Crystal, Symmetry, System, Method, Volume [Å³/atom], experiment
monoclinic Al4NP2As, Pm, -, GFN1-xTB (tight binding), 19.0, -
orthorhombic OsIr3, Cmmm, -, HSEsol+SOC, 13.7, -
trigonal HfSn4Se9Te, P3m1, -, rVV10, 27.4, -
K2BaTa2O7, I4/mmm, -, MACE-MPA-0 (machine-learned potential), 15.3, -
rhombohedral Ca2Mg3Zn, R-3m, -, AM05, 25.2, -
trigonal Zr3Se4Te2, P-3m1, -, rVV10, 27.9, -
orthorhombic Hf3TeSe, Cmcm, -, HSE06+D3(BJ), 21.6, -
trigonal RaGaO6I, P312, -, r²SCAN, 15.5, -
TaVB4, Immm, -, HISS, 8.3, -
Hg4Zn4Se5S3, P1, -, HSE06, 24.8, -
trigonal WMo3SSe7, P3m1, at 3 GPa, HSE06+D3(BJ), 17.8, -
monoclinic Y6SbAs3Se2, C2, -, vdW-DF2, 27.2, -
tetragonal Ba2O, P4/nmm, -, PET-MAD-S 1.6 (machine-learned potential), 41.5, -
orthorhombic Ba2HfTiRh2Sb4, C222, -, PET-OMAD-S (machine-learned potential), 25.6, -
tetragonal MgLaSn2, P4/mmm, -, HSE06, 26.7, -
tetragonal RbCl2, I4/mmm, -, PBEsol, 34.1, -
tetragonal Au4In3, I4/mmm, -, r²SCAN, 20.3, -
tetragonal Hf2NbSb, P4/mmm, -, AM05, 20.2, -
hexagonal Ta4GaSiN2, P-6m2, -, r²SCAN, 13.4, -
tetragonal SiGe, P4_322, -, PBEsol, 21.3, -
hexagonal SrCuGe, P6_3/mmc, -0.8% biaxial strain in the (11-20) plane, PBEsol, 22.6, -
trigonal Ti2PtS4Se2, P3m1, -, LDA, 18.5, -
monoclinic SrAl4O7, C2/c, +1% uniaxial strain along [010], SevenNet-0 (machine-learned potential), 13.6, unstrained SrAl4O7 (C2/c): volume = 13.03 Å³/atom (diffraction)
SrAg2Au, R3m, -, PBEsol, 23.8, -